Calculated properties

Compound & Symmetry & Case & Functional & Remark & Result & lab value \\
\hline
Mo6MgCaS8 & No. 1 & - & r2SCAN+rVV10 & - & total magnetic moment per atom 0.00 μB/atom & - \\
Zn2SbB3O9 & No. 15 & - & r2SCAN meta-GGA & - & ion-clamped dielectric constant (r²SCAN) 3.54 & - \\
TaMgYSrO6 & No. 7 & (112) facet & r2SCAN meta-GGA & - & surface energy per unit area 1.45 J/m^2 & - \\
Ir3YbB & No. 221 & (111) facet & RPBE & - & nitrogen adsorption energy calculated with the RPBE functional -0.74 eV & - \\
MgAu2HfO4 & P2/c & - & r2SCAN meta-GGA & - & theoretical density 10.14 g/cc; energy above the convex hull of competing phases 65 meV/atom; cohesive energy 5.43 eV atom⁻¹ & - \\
Hf4TlC2Bi3 & R-3m & (0001) surface & r2SCAN meta-GGA & on (0001), next to Bi & DFT-r2SCAN reaction barrier for H2 dissociation starting from the free molecule and clean surface 3.04 eV; r2SCAN saddle-point energy for H2 dissociation 3.04 eV; H2 dissociated-state energy with the fragments next to each other (r2SCAN meta-GGA) 2.95 eV & - \\
Au4Ti4C3 & No. 123 & (001) facet & r2SCAN meta-GGA & - & fluorine adsorption energy calculated with the r²SCAN functional -0.47 eV & - \\
LiNbSeS & Pnma & - & r2SCAN+rVV10 & - & bulk elastic modulus 82 GPa & - \\
Al3BC & No. 62 & - & r2SCAN meta-GGA & - & formation energy from the elements -0.20 eV atom⁻¹ & - \\
Ti4Pb5O13 & No. 5 & - & r2SCAN+rVV10 & - & theoretical density 8.33 g/cc; cohesive energy 5.75 eV atom⁻¹ & - \\
BeGeN2 & No. 26 & - & DD-RSH-CAM with spin-orbit coupling & - & calculated energy band gap 5.47 eV & band gap 4.9 eV (powder, diffuse reflectance) \\
NiFeB & No. 127 & - & r2SCAN meta-GGA & - & total magnetic moment per atom 0.89 μB/atom & - \\
discandium carbide & No. 164 & (0001) facet & DFT (PBEsol) & - & work function 4.04 eV & - \\
ReTeS & F-43m & - & HSE06 hybrid DFT & - & calculated energy band gap 0.61 eV & - \\
NaCa12BiSn4Te18 & P4/mmm & (001) surface & r2SCAN meta-GGA & - & surface energy per unit area 0.32 J/m^2 & - \\
CuLi2Cs3Te3 & No. 2 & (001) facet & r2SCAN+rVV10 & - & semilocal EA 0.23 eV; E_vac − E_VBM (semilocal DFT) 2.24 eV & - \\
Ta2Ti24O53 & No. 5 & - & r2SCAN+U & - & formation energy from the elements -3.27 eV atom⁻¹ & - \\
silica & No. 12 & without spin polarization & r2SCAN+rVV10 & - & theoretical density 2.42 g/cc; cohesive energy 6.52 eV atom⁻¹ & SiO2 (crystalline silica): density 2.66 g/cm³; SiO2 (phase not stated): cohesive energy 433 kcal/mol \\
CsMoTcO7 & Pmn21 & (010) surface & r2SCAN+U+rVV10 & - & surface energy per unit area 0.19 J/m^2 & - \\
CsNdTe2 & R-3m & (10-14) surface & r2SCAN+rVV10 & - & surface energy per unit area 0.36 J/m^2 & - \\
HfSc4N3 & No. 194 & - & r2SCAN meta-GGA & - & theoretical density 5.76 g/cc; energy above the convex hull of competing phases 53 meV/atom; cohesive energy 6.20 eV atom⁻¹; density of states at the Fermi energy 0.38 per eV per atom & - \\
Al8InNa7K8Rb8F48 & No. 225 & - & derived from HSE06, and from the study of self-trapping (r2SCAN, with the carrier's self-interaction removed), with any spin-orbit correction & - & calculated E_g (incl. any SOC shift) − STH level depth 2.05 eV & - \\
BiZn2O2(PO4) & Pnma & (111) surface & r2SCAN meta-GGA & - & surface energy per unit area 0.81 J/m^2 & - \\
Co2TiScSi2 & No. 14 & - & r2SCAN meta-GGA & - & total magnetic moment per atom 0.00 μB/atom & - \\
WMnB & Pnma & elements: metals & r2SCAN meta-GGA & - & formation energy E_f of the most favorable swap defect between two different elements 1.85 eV & - \\
titanium dioxide & No. 12 & - & r2SCAN meta-GGA & - & average volume per atom 11.7 Å³/atom & TiO2 (P42/mnm): volume 10.41 Å³/atom (diffraction) \\
PdGe11O24 & No. 5 & gap: own, wavelength: 589, thickness: 500 & r2SCAN meta-GGA & - & calculated optical absorption edge minus bandgap 0.12 eV; calculated Kane energy at the minimum direct band gap 0.00 eV; optical constant n at 589 nm 2.13; Δn(589 nm) 0.061 & - \\
GdTiTaO6 & Pna21 & - & r2SCAN meta-GGA & - & theoretical density 7.47 g/cc; energy above the convex hull of competing phases -12 meV/atom; cohesive energy 7.21 eV atom⁻¹ & - \\
Cu4Ru2Ba2P5 & No. 123 & - & r2SCAN meta-GGA & - & bulk elastic modulus 89 GPa & - \\
In3Zn7Au15Mg3 & No. 146 & - & r2SCAN meta-GGA & - & total magnetic moment per atom 0.00 μB/atom & - \\
In3GaO6 & Ia-3 & - & HSE06 hybrid DFT & or more & smallest HSE06-calculated vertical energy difference between the electron band and the next band near the CB edge 3 eV & - \\
Hf4Sn2C3 & P-3m1 & - & r2SCAN meta-GGA & - & theoretical density 11.36 g/cc; energy above the convex hull of competing phases 65 meV/atom; cohesive energy 6.93 eV atom⁻¹; density of states at the Fermi energy 0.22 per eV per atom & - \\